When HfVPt<sub>5</sub>NiSi<sub>8</sub> in Pm, no. 6 is calculated with revTPSS (remark: doubtful: it includes the strain energy of another functional's geometry), the formation energy from the elements is -0.57 eV atom⁻¹.
When Fe2CoZn in P4/mmm is calculated with DFT-r2SCAN, the density of electronic states g(E) within roughly 0.4 eV on either side of the Fermi level is 0.458 states/eV per atom, the spin polarization P close to the Fermi level is -51.86 % and the maximum site-projected spin moment is 2.785 μ_B.
We ran DFT-PBEsol on Na6HgSb in P-6m2 and found that its density of electronic states g(E) within roughly 0.4 eV on either side of the Fermi level is 0.370 states/eV per atom.
We ran DFT-PBEsol on a (110) slab of Cu (7.5 Å slab) (remark: doubtful) and found that its density of electronic states g(E) within roughly 0.2 eV on either side of the Fermi level is 0.332 states/eV per atom.
When Sn substituting for Ta (site 2 of 2) in NaLiTa<sub>2</sub>O<sub>6</sub> in R3, no. 146 (1 in every 8 substituted) is calculated with DFT-PBEsol, the a-axis lattice constant is 5.353 Å, the lattice parameter c is 13.81 Å, the average of the 6 shortest interatomic distances from the doping site is 2.051 Å and the ΔV/V (per-atom volumes) is 0.807 %.
When the (11-20) surface of CuZnS2 in P3m1 (7.3 Å film) is calculated with PET-OMat-S (machine-learned potential), the surface formation energy is 0.41 J m⁻².
When Rb substituting for K in KNaTiF<sub>6</sub> in F-43m, no. 216 (1 in every 4 substituted) is calculated with DFT (LDA), the computed widest gap in the density of states around E<sub>F</sub> is 4.792 eV and the computed energy of the lowest unoccupied state relative to the highest occupied state is 4.792 eV.
When Hf3InN4 in Pm-3m is calculated with WC, the density of electronic states g(E) within roughly 0.4 eV on either side of the Fermi level is 0.282 states/eV per atom.
We ran DFT-PBEsol on Sr substituting for Ba in double perovskite Ba<sub>2</sub>LiOsO<sub>6</sub> (12.5% Sr substitution) and found that its cell spin magnetic moment is 0.000 μ_B and its maximum site-projected spin moment is 0.000 μ_B.
We ran DFT-PBE on Ta4Nb2CN2 in P1 and found that its computed electronic band gap is 0.00 eV.
We ran HSE06@PBE on a (11-20) slab of LiNbO3-type LiTaO<sub>3</sub> (10.3 Å slab) and found that its VBM depth below vacuum is 8.01 eV.
When Ge<sub>2</sub>SbGaTe<sub>5</sub> in P3m1, no. 156 is calculated with DFT (LDA), the density of electronic states g(E) within roughly 0.4 eV on either side of the Fermi level is 0.326 states/eV per atom.
We ran PET-OMat-S (machine-learned potential) on B2NP in R3m and found that its stiffness matrix element C44 is 184.0 GPa.
When MgZn5S2Se3Te in Pm is calculated with DFT-r2SCAN, the volumetric mass density is 4.671 g/cm³, the average nearest-neighbour interatomic distance is 2.413 Å, the a-axis lattice constant is 6.950 Å, the b is 4.033 Å, the lattice parameter c is 9.891 Å and the β angle of the conventional unit cell is 90.00 deg.
We ran DFT-PBE on the (10-10) surface of wurtzite ZnO in P63mc (8.5 Å film) and found that its VBM depth below vacuum is 5.79 eV. Experiment gives it an ionisation energy of 7.82 eV ((10-10) face).
We ran DFT-PBEsol on a free-standing 2D crystal of SnZrO<sub>4</sub> and found that its a-axis lattice constant is 3.224 Å, its b is 5.633 Å, its average nearest-neighbour interatomic distance is 2.099 Å, its thickness excluding van der Waals radii is 1.973 Å and its average distance between Sn and its 6 nearest neighbours is 2.102 Å.
We ran DFT-PBE on a (001) slab of Ni<sub>2</sub>GeSi in P2<sub>1</sub>, no. 4 (13.8 Å slab) and found that its electron work function is 4.50 eV.
We ran DFT-PBEsol on a (001) film of Ru2Al3 (about 14 Å thick, with Co for the outermost Al) and found that its electron work function is 4.67 eV.
When a free-standing 2D crystal of ZrSnS<sub>4</sub> in P2/m, no. 10 (2-layer slab) is calculated with r2SCAN+rVV10, the VBM depth below vacuum is 6.92 eV.
We ran DFT (LDA) on Sb substituting for Ge in a sheet of GeTiO<sub>3</sub> (1 in every 6 substituted) (remark: doubtful) and found that its VBM depth below vacuum is 3.77 eV.
We ran HSE06@PBE on a (001) slab of AlTaO<sub>4</sub> in P2/c, no. 13 (9.8 Å slab) and found that its VBM depth below vacuum is 7.99 eV.
We ran DFT-r2SCAN on a sheet of CrAlO2Cl2 in Pmm2 (1 layer) and found that its maximum site-projected spin moment is 2.897 μ_B.
We ran PBE+D3(BJ) on the (100) surface of Mg2Sn3O8 in C2/m (4.9 Å film) and found that its CBM depth below vacuum is 3.32 eV.
We ran SCAN on zinc-blende GaP in F-43m and found that its average volume per atom is 20.5 Å³/atom. Measurements on GaP (F-43m) find a volume of 20.24 Å³/atom (diffraction).